{"formula": "Cd5S4Se", "sg": "Cm", "xc": "DFT-PBEsol", "theoretical minimum direct band gap [eV]": 0.835}
{"formula": "alpha-LiMgP", "xc": "revPBE", "mean atomic volume [Å^3/atom]": 18.5}
{"formula": "Pb2VReO6", "sg": "No. 12", "xc": "DFT-r2SCAN", "total magnetic moment per atom [μ_B/atom]": 0.30}
{"formula": "NiCuAl2", "sg": "No. 123", "case": "+1% (001) biaxial strain", "xc": "MACE-MPA-0 (machine-learned potential)", "wavenumber of the lowest-lying optical phonon at the Brillouin zone centre (negative if imaginary) [cm⁻¹]": 133.7}
{"formula": "W3AlC2", "sg": "No. 194", "case": "sheared by +2.25% between the [11-20] and [0001] axes", "xc": "DFT-PBEsol", "density of states within about 0.4 eV of the Fermi energy [states/eV per atom]": 0.648, "strain-induced change in total energy [meV/atom]": 2.032, "σ_shear [GPa]": 2.344}
{"formula": "Sc5InN6", "sg": "C2/m", "xc": "RPBE", "hole eff. mass (directional harmonic avg.) [m0]": 0.524}
{"formula": "ZrSiC2", "sg": "No. 156", "xc": "PET-OMat-S+D3(BJ) (machine-learned potential)", "mean atomic volume [Å^3/atom]": 13.2}
{"formula": "antiperovskite Cr3GaN", "xc": "DFT-PBEsol", "density of states within about 0.2 eV of the Fermi energy [states/eV per atom]": 0.997}
{"formula": "manganese(II) aluminate spinel", "xc": "DFT-r2SCAN", "mean atomic volume [Å^3/atom]": 9.8}
{"formula": "Sn3Ge5", "sg": "Cm", "xc": "LAK", "density of states within about 0.2 eV of the Fermi energy [states/eV per atom]": 0.079}
{"formula": "MnFePtNi", "sg": "No. 47", "case": "+2% (100) biaxial strain", "xc": "DFT-PBEsol", "remark": "not the ground state", "density of states within about 0.2 eV of the Fermi energy [states/eV per atom]": 1.176, "electron spin polarization in an energy window around E_F [%]": 20.40, "max. atomic spin moment m_s [μ_B]": 2.720, "strain-induced change in total energy [meV/atom]": 7.052, "avg. in-plane stress (+ = tension) [GPa]": 4.207}
{"formula": "Sc2InN3", "sg": "No. 164", "xc": "CHGNet 0.3.0+D3(BJ) (machine-learned potential)", "mean atomic volume [Å^3/atom]": 11.6}
{"formula": "CaFeO2", "sg": "No. 123", "case": "at the lattice parameters of CaCuO2", "xc": "WC", "total DOS at the Fermi energy [states/eV per atom]": 0.463, "average Fermi velocity [10⁵ m/s]": 3.473, "electron spin polarization in an energy window around E_F [%]": -65.81, "max. atomic spin moment m_s [μ_B]": 2.840}
{"formula": "Ta3SbSe10", "sg": "No. 99", "xc": "DFT-PBE", "formation energy from the elements [eV per atom]": -0.12}
{"formula": "α-quartz-type carbon dioxide", "case": "external pressure of 7.5 GPa", "xc": "HSE06@PBE", "theoretical bandgap [eV]": 8.68}
{"formula": "Ru3Pt", "sg": "No. 44", "xc": "DFT-r2SCAN", "cell parameter a [Å]": 2.729, "length of lattice vector b [Å]": 8.669, "c-axis lattice parameter [Å]": 4.726, "density ρ [g cm⁻³]": 14.80, "average nearest-neighbor distance [Å]": 2.655, "shortest center-to-vertex distance in the Ru coordination polyhedron [Å]": 2.652}
{"formula": "ordered W0.5Mo0.5S1.25Se0.75", "case": "atomically thin sheet, uniaxial strain ε_yy = +2.4%, y in-plane and ⊥ shortest lattice vector", "xc": "HSE06@PBE", "remark": "doubtful", "ionisation energy [eV]": 5.47}
{"formula": "rock salt silver monobromide", "case": "+1% biaxial (111) strain at constant perpendicular cell length", "xc": "PET-MAD-S 1.6+D3(BJ) (machine-learned potential)", "remark": "without LO-TO splitting", "highest optical phonon frequency at Γ [cm⁻¹]": 80, "measured": "unstrained AgBr (Fm-3m): highest zone-centre phonon 85 cm⁻¹ (25 K, far-infrared reflection)"}
{"formula": "ScMn2", "sg": "No. 194", "xc": "DFT-PBEsol", "remark": "doubtful: it includes the strain energy of another functional's geometry", "formation energy from the elements [eV per atom]": -0.19}
{"formula": "ordered Mg0.25Zn0.75O", "sg": "No. 121", "case": "-0.75% (001) biaxial strain", "xc": "DFT-PBE", "strain component in the direction normal to (001) [%]": 1.079}
{"formula": "cristobalite-type boron orthophosphate", "case": "-1% (001) biaxial strain", "xc": "DFT-PBE", "strain-induced change in total energy [meV/atom]": 0.924, "avg. in-plane stress (+ = tension) [GPa]": -0.878}
{"formula": "In5AlN4As2", "sg": "Cm", "xc": "PET-OMAD-S (machine-learned potential)", "compression modulus [GPa]": 94}
{"formula": "Ga3SbS4", "sg": "I4/mmm", "xc": "DFT-r2SCAN", "cell parameter a [Å]": 5.430, "c-axis lattice parameter [Å]": 10.72, "density ρ [g cm⁻³]": 4.826, "average nearest-neighbor distance [Å]": 2.663, "shortest center-to-vertex distance in the S coordination polyhedron [Å]": 2.624, "d_max from S to its first coordination shell [Å]": 2.734}
{"formula": "titanium orthosilicate", "sg": "No. 65", "case": "+3% (001) biaxial strain", "xc": "rigid-ion Morse (force field)", "mean atomic volume [Å^3/atom]": 9.7}